Calculated properties

Compound  Space group  System  Method  Remark  Calculated band gap Eg [eV]  measured
AlB2N3  Imm2  -  GW (G0W0 from PBEsol)  -  4.51  -
Fe2Au3Ni3  Pmmm  -  r²SCAN  -  0.00  -
ordered W0.75Mo0.25S2  -  two-dimensional structure  HSE06@PBE  -  2.39  -
AlIn2N3  Cc  -  PBEsol  -  0.69  -
BaSn3O4  -  sheet  r²SCAN+D3(BJ)  -  2.16  -
WSeTe  -  two-dimensional structure  PBE  -  1.25  -
ordered In0.25Ga0.25Al0.5N  Pm  +2.25% (010) biaxial strain, out-of-plane dimension fixed  HSE06@PBE  -  2.51  -
GeSi2N4  R3m  under 5 GPa pressure  LDA  -  2.63  -
BiAlO3  P63/mmc  lattice fixed to that of YAlO3  HSE06@PBE  -  2.40  -
Sc2Se2Te  R3m  -  rev-vdW-DF2  -  0.27  -
SnWTe4  P-6m2  (0001)-plane biaxial strain: -3%  r²SCAN+rVV10  -  0.00  -
HgF2  Fm-3m  under 2.5 GPa pressure  PBE0@PBE  -  3.73  -
Cu2AuSb  F-43m  -  PBEsol  -  0.00  -
wurtzite ZnS  -  -  r²SCAN  -  2.63  band gap 3.91 eV (2H, 2 K, gap at Gamma)
ScCuO2  P3m1  -  PBE  -  1.27  ScCuO2 (phase not stated): optical gap 3.3 eV
CoNbSe4  P-6m2  -0.5% biaxial strain in the (0001) plane  rev-vdW-DF2  -  0.00  -
ordered Sc0.8In0.2N  C2/m  uniaxially strained by -1% along [010]  PBEsol  -  0.64  -
hcp Zr  -  +2% axial strain along [11-20] at fixed cross-section  AM05  -  0.00  unstrained Zr (P63/mmc): band gap 0 eV (a metal, no gap)
FeIrMn2  Fm-3m  uniaxially strained by -0.5% along [001]  PBE  -  0.00  -
NaLaMn2O6  P4/mmm  +1.6% uniaxial strain along [110], other dimensions held  PBEsol  not the ground state  0.00  -
ordered Ta0.75Nb0.25Ru  I4/mmm  uniaxially strained by +1.2% along [001]  PBE  -  0.00  -
Sb6SeTe8  Cm  -  vdW-DF-C09  doubtful: the gap is so narrow that the bands may be crossed or inverted  0.10  -
FeTaO4  Cmmm  -  HSE06  not the ground state  2.59  -
Na2CdSe2  Ibam  -  PBEsol  -  1.26  -